DFT results

## CrSiTe3, atomically thin sheet
revPBE results
ionization energy: 4.91 eV

## ordered GaTe0.5Se0.5 in P6_3mc, atomically thin sheet, 1-layer slab
r2SCAN+D3(BJ) results
remark: doubtful
ionization energy: 5.35 eV

## Hf2SnS6 in C2/m, sheet, 2 layers
HSE06@PBE results
ionization energy: 7.10 eV

## Ga2AlAs3 in Imm2, (100) surface plane, 6.1 Å thick film
rSCAN results
ionization energy: 5.45 eV

## B3 BeTe, (110) surface plane, 17.8 Å thick film
PBE results
ionization energy: 5.18 eV

## CdSe2O5 in C2/c, (001) surface, 10.4 Å film
PBEsol results
ionization energy: 6.62 eV

## In6Se5S in Cm, atomically thin sheet, number of layers: 2
PBE+D3(BJ) results
remark: doubtful
ionization energy: 5.74 eV

## HgZnS2 in P3m1, (11-20) surface, 5.9 Å film
PBEsol results
ionization energy: 5.99 eV

## γ-SnF2, (001) surface plane, 8.2 Å thick film
PBEsol results
ionization energy: 5.78 eV

## ordered In0.5Ga0.5Sb0.5As0.5 in P3m1, (11-20) surface plane, 6.6 Å thick film
PBE results
ionization energy: 5.04 eV

## TiSn2Se6 in C2/m, atomically thin sheet, 1-layer slab
r²SCAN results
ionization energy: 5.81 eV

## ordered In0.5Ga0.5P in P3m1, (11-20) surface plane, 8.1 Å thick film
revPBE results
ionization energy: 5.38 eV

## Ga2AlAs2Sb in I-4m2, (100) surface plane, 8.4 Å thick film
PBE+D3(BJ) results
ionization energy: 4.77 eV

## PdSeS in Pca21, (100) surface, 8.5 Å film
PBEsol results
ionization energy: 5.17 eV

## InScO3 in C2/m, (100) surface plane, 11.5 Å thick film
LAK results
ionization energy: 6.44 eV

## alpha-SnSe, atomically thin sheet, 1-layer slab
HSE06@PBE results
ionization energy: 4.69 eV
measured: SnSe (orthorhombic (GeS-type, Pnma)): ionisation energy 4.92 eV ((100) face, XPS secondary cut-off)

## Cd4ZnTe5 in R3m, (11-20) surface, 9.1 Å film
HSE06 results
ionization energy: 5.80 eV

## ordered In0.8Al0.2P0.6Sb0.4 in R3m, (11-20) surface plane, 6.4 Å thick film
PBEsol results
ionization energy: 5.05 eV

## 2H-MoTe2 in P63/mmc, sheet, 1 layer
LDA results
ionization energy: 5.06 eV
measured: MoTe2 (P63/mmc): ionisation energy 4.9 eV ((0001) face, photoemission)

## rock-salt MgSe, (001) surface plane, 13.6 Å thick film
HSE06@PBE results
ionization energy: 5.85 eV

## Bi2SSeTe in R3m, atomically thin sheet, 1-layer slab
PBE+D3(BJ) results
remark: doubtful
ionization energy: 5.89 eV

## θ-Al2O3, (001) surface plane, 5.5 Å thick film
PBE+D3(BJ) results
ionization energy: 6.79 eV

## ordered Sc0.5In0.5N in R-3m, (10-10) surface plane, 3.7 Å thick film
WC results
ionization energy: 4.31 eV

## HfSSe in P3m1, sheet, 2 layers
LDA results
remark: doubtful
ionization energy: 5.86 eV